| crystal | space group | system | method | remark | result | measured |
|---|---|---|---|---|---|---|
| ZrTiO4 | Cm | +2.4% biaxial strain in the (010) plane | PET-MAD-S 1.6 (machine-learned potential) | - | V/N 13.8 Å3/atom | - |
| S | P3121 | - | DFT-LDA | doubtful | calculated electronic band gap 1.27 eV | S (Fddd): band gap 2.5 eV |
| PtSe4Ti | P2/m | on the lattice of TiPtS4 | PBE+D3(BJ) | doubtful | density of states within about 0.2 eV of the Fermi energy 0.271 states/eV per atom | - |
| CSi2 | C2/m | -0.8% biaxial strain in the (100) plane | DFT (PBE) | - | longest Si bond length in the first coordination shell 1.943 Å; lattice strain perpendicular to the (100) planes 0.501 % | - |
| C3Mo2N4Ti5 | Imm2 | +3% biaxial strain in the (100) plane, other dimensions held | DFT (PBEsol) | - | E_strain 37.03 meV/atom; average in-plane stress (σxx + σyy)/2 (tensile > 0) 19.20 GPa | - |
| perovskite-type BInSc3 | - | at 3 GPa | DFT (r2SCAN) | - | lattice constant a 4.634 Å; calculated density 4.346 g/cm3; nearest-neighbor distance averaged over all atoms 2.509 Å; shortest B–neighbor distance in the first coordination shell 2.317 Å; longest B bond length in the first coordination shell 2.317 Å; relative volume change -3.360 % | BInSc3 (Pm-3m) at ambient pressure: a = 4.56 Å (diffraction) |
| AlAs5Ga6P2 | R3m | +2% uniaxial strain along [0001] | SCAN | - | V/N 22.3 Å3/atom | - |
| Hg3Ni4Sn3 | P2/m | +1.5% biaxial strain in the (001) plane | DFT (PBE) | - | V/N 18.7 Å3/atom | - |
| AlSb | F-43m | - | PBEsol+D3(BJ) | without LO-TO splitting | highest-frequency Γ mode without LO–TO splitting 323 1/cm | highest zone-centre phonon 319 cm⁻¹ (infrared reststrahlen reflectivity) |
| Pb2HfSnO6 | Fm-3m | - | DFT (r2SCAN) | doubtful | directionally averaged hole effective mass (harmonic mean) 0.829 m_0 | - |
| Ba2ZrTiO6 | P4/mmm | -1% biaxial strain in the (110) plane | PET-OMAD-S (machine-learned potential) | - | E_strain 2.917 meV/atom; average in-plane stress (σxx + σyy)/2 (tensile > 0) -3.524 GPa | - |
| MgS6Zn5 | Cm | +2% uniaxial strain along [001] | DFT (PBE) | - | lattice constant a 14.27 Å; b 3.859 Å; c-axis length 9.429 Å; calculated density 3.614 g/cm3; nearest-neighbor distance averaged over all atoms 2.371 Å; shortest S–neighbor distance in the first coordination shell 2.360 Å | - |
| A15 GeV3 | - | - | LDA (VWN) | - | density of states within about 0.2 eV of the Fermi energy 1.508 states/eV per atom | - |
| BiF6NaRb2 | P4/mmm | on the lattice of Cs2NaBiF6 | PBE+D4 | - | calculated direct gap Eg,dir 3.304 eV | - |
| O8Si3Sn | Imm2 | - | DFT (PBEsol) | - | calculated electronic band gap 3.29 eV | - |
| SSe3Sn4 | P4/mmm | - | vdW-DF | - | V/N 29.8 Å3/atom | - |
| B1 BrK | - | - | DFT (PBE) | - | calculated direct gap Eg,dir 4.501 eV | band gap 7.4 eV |
| As4CaMgZn4 | P2/m | -3.6% biaxial strain in the (001) plane | PET-OMAD-S (machine-learned potential) | - | E_strain 21.10 meV/atom; average in-plane stress (σxx + σyy)/2 (tensile > 0) -4.976 GPa | - |
| Bi2Te3 | - | isolated sheet | DFT (PBEsol) | - | E_form -0.18 eV per atom | - |
| CdO2Sn | I4mm | on the lattice of MgSnO2 | PBE+D3(BJ) | - | nearest-neighbor distance averaged over all atoms 2.142 Å; ⟨dNN⟩ (Cd site, 4-fold coordination) 2.247 Å | - |
| RuPt | P4/mmm | - | DFT (r2SCAN) | - | lattice constant a 2.714 Å; c-axis length 3.908 Å; calculated density 17.08 g/cm3; nearest-neighbor distance averaged over all atoms 2.714 Å; shortest Pt–neighbor distance in the first coordination shell 2.714 Å; longest Pt bond length in the first coordination shell 2.739 Å | - |
| tetragonal perovskite BaO3Ti | - | +1% biaxial strain in the (100) plane, other dimensions held | DFT (r2SCAN) | - | nearest-neighbor distance averaged over all atoms 2.087 Å; shortest O–neighbor distance in the first coordination shell 1.811 Å; longest O bond length in the first coordination shell 2.014 Å | - |
| Al3B5C | Amm2 | on the lattice of Mg3B5C | DFT (PBE) | - | density of states within about 0.2 eV of the Fermi energy 0.179 states/eV per atom | - |
| BO4Sb | P3121 | - | PBEsol+D3 | - | calculated electronic band gap 1.99 eV | - |
| FeO6Sr2V | P4/mmm | - | DFT (r2SCAN) | - | magnetization M 0.40 μB/atom | - |
| B2CTe | P3m1 | - | DFT (PBE) | - | density of states within about 0.2 eV of the Fermi energy 0.233 states/eV per atom; mean Fermi speed 6.221 10⁵ m/s | - |
| K6MnTe4 | P63mc | spins ferromagnetic | SCAN | - | magnetization M 0.45 μB/atom | - |
| HfO8Ti3 | Cm | +3.6% biaxial strain in the (001) plane, other dimensions held | DFT (PBE) | - | calculated direct gap Eg,dir 2.507 eV | - |
| LaLuO3 | P3m1 | +2.4% biaxial strain in the (0001) plane | DFT (PBE) | - | lattice constant a 3.854 Å; c-axis length 5.837 Å; calculated density 8.001 g/cm3; nearest-neighbor distance averaged over all atoms 2.286 Å; shortest La–neighbor distance in the first coordination shell 2.381 Å; lattice strain perpendicular to the (0001) planes -2.650 % | - |
| HfO6Sr2Zr | Pmm2 | - | DFT (PBEsol) | - | V/N 14.0 Å3/atom | - |
| rutile-type F2Pd | P42/mnm | - | CHGNet 0.3.0 (machine-learned potential) | - | V/N 13.8 Å3/atom | volume 13.87 Å³/atom (diffraction) |
| PbSi5Sn2 | P-42m | - | SevenNet-0 (machine-learned potential) | - | V/N 26.5 Å3/atom | - |